Computed values

At the PBEsol level, Ta3Nb3PdPt [R3] shows an average DOS within approximately ±0.4 eV of the Fermi level of 1.016 states/eV per atom and an E_mix (ref. Ta3Nb3Pt2 and Ta3Nb3Pd2, both R32) of -2.213 meV per atom.
At the mBEEF level, a (001) film of HfCoAl2 (~13 Å thick, indexed on the ordered crystal's axes, outermost Al replaced by Sn) shows a work function of 4.7 eV.
According to r2SCAN, a Cd2Zn3S2Te3(11-20) slab [R3m] (6.3-Å-thick slab) has a conduction band minimum below the vacuum level of 3.6 eV.
At the PBEsol level, an iron chromium sulfide(001) slab [C2/m] (5.1-Å-thick slab) (remark: doubtful: the result may have an error that comes from the set-up or the analysis) shows a work function of 5.3 eV.
According to TPSSh, Sc6TeO12 [R-3] has a calculated widest gap in the density of states around EF of 4.904 eV and a calculated E_LUMO − E_HOMO of 4.904 eV.
According to r2SCAN+D3(BJ)-ATM, Nb2CN [P-6m2] has an average DOS within approximately ±0.4 eV of the Fermi level of 0.472 states/eV per atom.
At the r2SCAN level, the (100) surface of Ba2MgF6 [I4/mmm] (4.0 Å film) shows a conduction band minimum below the vacuum level of 1.1 eV.
At the HSE06 level, the (100) surface of Ca2MgS3 [Immm] (11.6 Å film) shows a calculated Eg of 2.7 eV.
According to r2SCAN, Si substituting for Al in In3AlAs2Sb2 [C2] (1 in 5) has a lattice constant a of 8.821 Å, a unit-cell parameter b of 12.43 Å, a c-axis length of 6.241 Å, a ⟨d⟩ from the doped site to its 4 NNs of 2.518 Å and a ΔV/V (per-atom volumes) of 0.368 %.
According to PBEsol, Gd replacing Mo (Gd_Mo) in molybdenum diphosphide [Cmc2_1] (1 out of 12) has a ΔE_sub of 1.3 eV.
According to TM, Mg substituting for Sn in IrSn2 [Fm-3m] (1 in 16) has an average DOS within approximately ±0.4 eV of the Fermi level of 0.471 states/eV per atom.
According to HSE03, the (100) surface of Ni3Si [I4/mmm] (8.7 Å film) has an average DOS within approximately ±0.2 eV of the Fermi level of 0.683 states/eV per atom.
According to rev-vdW-DF2, a neutral Mn monovacancy (V_Mn) in TaMnFeSn [F-43m] (32 atoms/cell) (remark: doubtful: the moment doesn't fit the electron count, so bands are partly filled on this k-mesh) has a calculated E_LUMO − E_HOMO of 0.000 eV.
According to HISS, Te substituting for Cl in SrH12O6Cl2 [P321] (1 in 4) has a calculated widest gap in the density of states around EF of 2.740 eV, a calculated E_LUMO − E_HOMO of 2.125 eV, a net spin magnetisation per cell of 1 Bohr magnetons and a highest spin magnetic moment among all atomic sites of 0.422 Bohr magnetons.
At the PET-MAD-S 1.6 (machine-learned potential) level, a SnSi3C(010) slab [Imm2] (5.6-Å-thick slab) shows a surface energy of 1.4 J m-2.
According to r2SCAN, Cs2MgSnS4 [I-42m] has a shear modulus (VRH average) of 13.18 GPa, a Hill Young's modulus EH of 33.47 GPa, a stiffness matrix element C11 of 43.11 GPa, a stiffness matrix element C12 of 9.30 GPa, a stiffness matrix element C13 of 7.02 GPa and a stiffness matrix element C33 of 97.17 GPa.
At the r2SCAN+D3(BJ) level, P replacing S (P_S) (site 1 of 3) in MoReS3Te [Pm] (8.33% P doping) shows a lattice constant a of 5.548 Å, a unit-cell parameter b of 3.305 Å, a c-axis length of 6.705 Å, a ⟨d⟩ from the doped site to its 3 NNs of 2.418 Å and a ΔV/V (per-atom volumes) of 0.762 %.
According to MACE-MPA-0 (machine-learned potential), a neutral Zn vacancy (site 1 of 3) in Pd4AuZn5 [P4/mmm] (40-atom cell, from the pure elements) has a defect formation energy of 1.5 eV.
At the r2SCAN+SOC level, Nb replacing Ta (Nb_Ta) (site 2 of 3) in Li2Ta3N5 [C2/m] (8.33% Nb doping) shows an average DOS within approximately ±0.4 eV of the Fermi level of 0.141 states/eV per atom.
At the TASK level, a neutral N monovacancy (V_N) (next to 3 Nb and 3 Ti) in TiNb3C2N2 [R3m] (32 atoms/cell) shows an average DOS within approximately ±0.4 eV of the Fermi level of 0.309 states/eV per atom.
At the rVV10 level, cadmium(II) iodide [R-3m] shows a mean atomic volume of 37 Å³/atom. Measurements on it find a volume of 35.47 Å³/atom (diffraction).
According to PBEsol, Cu2HfP2 [C2/m] has an average DOS within approximately ±0.4 eV of the Fermi level of 0.158 states/eV per atom.
At the BEEF-vdW level, neutral Ni on the Cu site (Ni_Cu) in Sc2HfNiCu2Al3 [Cm] (27 atoms per supercell, pure elements as reference) (remark: doubtful: it includes the strain energy of another functional's geometry) shows a defect formation energy of -0.7 eV.
At the r2SCAN level, V6Mo [R-3] shows a mean atomic volume of 14 Å³/atom.